BiTiNbO6 (space group P1); r2SCAN; V/N: 13.4 Å^3/atom
ZnFeCrO4 (space group Imma); r2SCAN+U; V/N: 10.5 Å^3/atom
NiIrGe2 (space group P21/m); r2SCAN; V/N: 14.6 Å^3/atom
Ta5Al3B (space group P63/mcm); r2SCAN; V/N: 15.6 Å^3/atom
ZnInAlS4 (space group I-4); r2SCAN+rVV10; V/N: 22.3 Å^3/atom
Pr3UO7 (space group Cmcm); HSE06; V/N: 15.8 Å^3/atom
Co3P (space group I-4); r2SCAN; V/N: 10.6 Å^3/atom
Sr8CeZr7O24 (space group P-1); r2SCAN0; V/N: 13.9 Å^3/atom
PbCu16Cd7Si8Se24S8 (space group Cm); r2SCANh; V/N: 21.7 Å^3/atom
YVO3 (space group Pnma); HSE06; V/N: 11.2 Å^3/atom; vs measured: volume 11.14 Å³/atom (diffraction)
CaSiN (space group P-3m1); r2SCAN; V/N: 17.1 Å^3/atom
Nb4FeP (space group P4/mcc); r2SCAN; V/N: 15.8 Å^3/atom